Rb4KI5 (space group I4/mmm), (001) surface, 18.1 Å film | r2SCAN meta-GGA | surface energy σ 0.10 J/m²
YbNiGa (space group Pnma), (001) slab, 3.7 Å film | r2SCAN meta-GGA | surface energy σ 1.24 J/m²
Pb₂SnSSe₂ (space group Imm2), (100) slab, 8.4 Å film | HSE06 hybrid DFT | surface energy σ 0.18 J/m²
WCr₂ (space group P6₃/mmc), (101̄0) slab, 4.1 Å film | DFT (PBEsol) | surface energy σ 3.69 J/m²
PtSnTe (space group Pca2₁), (100) slab, 6.5 Å film | DFT (PBEsol) | surface energy σ 0.82 J/m²
Cd4HgSeTe4 (space group Imm2), (100) surface, 9.1 Å film | r2SCAN meta-GGA | surface energy σ 0.24 J/m²
Pt, (110) slab, 9.7 Å film | DFT (PBEsol) | surface energy σ 2.31 J/m²; vs experimental value: Pt (Fm-3m): mean surface energy 2.49 J/m² (by extrapolating the liquid's surface tension to 0 K)
FePd₂Cu (space group I4/mmm), (100) slab, 9.7 Å film | DFT-LDA (remark: doubtful: it includes the strain energy of another functional's geometry) | surface energy σ 2.24 J/m²
ordered MgS₀.₅Te₀.₅ (space group R3m), (112̄0) slab, 8.5 Å film | r2SCAN meta-GGA | surface energy σ 0.38 J/m²
NiAlGe (space group F-43m), (110) surface, 7.9 Å film | r2SCAN+rVV10 | surface energy σ 1.76 J/m²
YZn₂Ga₂ (space group I4/mmm), (100) slab, 8.1 Å film | r2SCAN+D3(BJ)-ATM (remark: doubtful: the cells may differ in a second way, such as a distortion that only some of them made, so their differences needn't come from the stated change) | surface energy σ 1.26 J/m²
KZnP (space group P-6m2), (11-20) surface, 6.0 Å film | r2SCAN meta-GGA | surface energy σ 0.62 J/m²
Ag₄Cu (space group C2/c), (001) slab, 9.2 Å film | r2SCAN+rVV10 (remark: doubtful: it includes the strain energy of another functional's geometry) | surface energy σ 1.22 J/m²
AgCu₂Sn₄ (space group R3̄m), (101̄1) slab, 11.2 Å film | PET-MAD-S 1.6 (machine-learned potential) | surface energy σ 0.70 J/m²
Ba4CaZn (space group P4/mmm), (110) surface, 8.7 Å film | PET-OMat-S (machine-learned potential) | surface energy σ 0.25 J/m²
pyroxene-type FeGeO₃, (001) slab, 5.0 Å film | PET-OMat-S (machine-learned potential) | surface energy σ 0.78 J/m²
ordered Cd₀.₂Hg₀.₆Zn₀.₂Te (space group R3m), (112̄0) slab, 6.8 Å film | DFT-LDA (remark: doubtful: it includes the strain energy of another functional's geometry) | surface energy σ 0.29 J/m²
CdHg2Se2Te (space group Cmc21), (110) surface, 19.8 Å film | DFT (PBEsol) | surface energy σ 0.20 J/m²
AgCu₄ (space group I4/mmm), (110) slab, 7.5 Å film | PET-OMAD-S (machine-learned potential) | surface energy σ 1.56 J/m²
Nb₅Mn₄Ru (space group P4/mmm), (110) slab, 4.3 Å film | MACE-MPA-0 (machine-learned potential) | surface energy σ 1.92 J/m²
Ti₅TaIn₄ (space group P4/mmm), (101) slab, 11.7 Å film | HSE06 hybrid DFT (remark: doubtful: it includes the strain energy of another functional's geometry) | surface energy σ 1.84 J/m²
Sc₃BC₃ (space group P4/mmm), (110) slab, 4.7 Å film | HSE06 hybrid DFT (remark: doubtful: it includes the strain energy of another functional's geometry) | surface energy σ 1.20 J/m²
YGe (space group Pnma), (100) surface, 15.8 Å film | DFT (PBEsol) | surface energy σ 1.69 J/m²
MgSc₃Ru₂ (space group P4/mmm), (110) slab, 9.1 Å film | optPBE-vdW (remark: doubtful: it includes the strain energy of another functional's geometry) | surface energy σ 1.62 J/m²
ZnMoF₆ (space group R3̄), (112̄0) slab, 5.2 Å film | r2SCAN meta-GGA | surface energy σ 0.52 J/m²
Zr₂PdSi₂ (space group Immm), (100) slab, 3.8 Å film | SevenNet-0 (machine-learned potential) | surface energy σ 2.00 J/m²
Sc₃Te₄ (space group C2/m), (001) slab, 12.6 Å film | DFT (PBEsol) | surface energy σ 1.01 J/m²
Fe₂Pt₂PdNi₂ (space group C2/m), (100) slab, 8.1 Å film | r2SCAN+rVV10 (remark: doubtful: it includes the strain energy of another functional's geometry) | surface energy σ 2.56 J/m²
Ce₂Fe₂O₃S₂ (space group I4/mmm), (100) slab, 7.8 Å film | DFT (PBEsol) | surface energy σ 0.94 J/m²
Sc₂SbBi (space group Pbcm), (010) slab, 10.8 Å film | r2SCAN meta-GGA | surface energy σ 0.88 J/m²
KAgF5 (space group C2/m), (100) surface, 12.7 Å film | r2SCAN+D3(BJ) | surface energy σ 0.23 J/m²
Pb₄SnSe₂Te₃ (space group I4mm), (100) slab, 8.9 Å film | HSE06 hybrid DFT | surface energy σ 0.19 J/m²